Simulation summary

GGA-PBEsol gives Ga1 O6 Y3 in Cmc2_1 (-0.5% axial strain in the [001] direction) a V/N of 13.0 Å3/atom.
MACE-MPA-0 (machine-learned potential) gives Ge1 Ru4 Si1 in P-6m2 (remark: without LO-TO splitting) a highest Γ-point phonon frequency of 309 cm^-1.
HSE gives Ge1 O4 Si1 in F-43m a calculated Eg of 6.23 eV.
RPBE gives a free-standing 2D crystal of Br1 P1 Zn2 (remark: doubtful) an ionization potential (IP) of 4.24 eV.
DFT-LDA predicts that a sheet of MnFeSSe (remark: doubtful) has a magnetic moment per atom of 0.30 μB per atom.
PET-MAD-S 1.6 (machine-learned potential) predicts that Al1 Ga2 S6 Sc1 in R3 has a V/N of 18.7 Å3/atom.
PET-OMat-S (machine-learned potential) gives B2 Mn1 Nb1 in Amm2 a lowest optical phonon frequency at Γ (imaginary shown as negative) of 228.2 cm^-1.
MACE-MPA-0+D3(BJ) (machine-learned potential) gives Ge2 O8 Pb1 Si1 in Cmmm a V/N of 10.2 Å3/atom.
MACE-MPA-0 (machine-learned potential) gives Ca2TiSnO6 in R3m a V/N of 12.7 Å3/atom.
PBE+D3 predicts that zinc-blende mercury selenide ((001)-plane biaxial strain: +4.5%) has a ΔE vs. the undeformed cell of 9.371 meV atom⁻¹ and a ⟨σ∥⟩ (tension positive) of 1.124 GPa.
GGA-PBE predicts that B4 Fe1 Mn4 Ni1 in C2/m (in the unit cell of W4FeNiB4) has a magnetic moment per atom of 1.15 μB per atom.
r²SCAN gives Ge1 Si1 in Pmna ((001)-plane biaxial strain: -2%) a ΔE vs. the undeformed cell of 9.352 meV atom⁻¹ and a ⟨σ∥⟩ (tension positive) of -3.501 GPa.
GGA-PBEsol gives Nb2 Ru5 Ti3 in P2/m (+1.6% axial strain in the [100] direction) a density of states N(E) averaged over approximately EF ± 0.2 eV of 0.692 states/eV per atom, a ΔE vs. the undeformed cell of 2.749 meV atom⁻¹ and a uniaxial stress (tension positive) of 4.037 GPa.
GGA-PBE gives a free-standing 2D crystal of As1 S1 Sb1 Te2 (isotropic in-plane strain of +2%) an electron affinity χ of 4.47 eV.
rev-vdW-DF2 predicts that Co2 Ru2 Ta1 Ti1 in Imm2 has a V/N of 13.8 Å3/atom.
r²SCAN predicts that Al1 Cu4 In3 O8 in P2/m (under 4 GPa) (remark: doubtful) has a hole effective mass mh* harmonically averaged over directions of 3.152 m0.
PBE+D3 predicts that P-gold(I) bromide ((001)-plane biaxial strain: +1.2%) has an electron band mass of 0.67 m0.
SevenNet-l3i5 (machine-learned potential) predicts that In2 N4 Sc1 Y1 in P1 has an arithmetic mean of the Voigt and Reuss shear moduli of 84.67 GPa, a VRH Young's modulus of 216.9 GPa, an ω_max(Γ) of the simulation cell of 561.9 cm^-1, a total energy with respect to the C2/m-ordered phase of 20.08 meV atom⁻¹, a ν_VRH of 0.281 and a longitudinal wave speed cL in a polycrystal of 6.470 km s⁻¹.
MACE-MPA-0 (machine-learned potential) gives cubic perovskite YAlO3 in Pm-3m a lowest optical phonon frequency at Γ (imaginary shown as negative) of -47.19 cm^-1.
GGA-PBEsol gives YNi2B2C in I4/mmm (-3% uniaxial strain along [001]) (remark: doubtful) a uniaxial stress (tension positive) of -5.282 GPa.
GGA-PBE predicts that Cd3MgS3Se in P3m1 has a V/N of 26.3 Å3/atom.
GGA-PBE gives PZT 50/50 in Pmm2 (initial structure: Pm) a calculated minimum vertical band gap of 2.321 eV.
MACE-MPA-0 (machine-learned potential) predicts that hafnium silicate in Cmmm has an arithmetic mean of the Voigt and Reuss shear moduli of 129.8 GPa and a VRH Young's modulus of 327.8 GPa. When HfSiO4 (I41/amd) is measured, the Young's modulus is 297 GPa (powder, nanoindentation).
PBE+U predicts that NiMn3O7 in R-3 has a magnetic moment per atom of 0.64 μB per atom.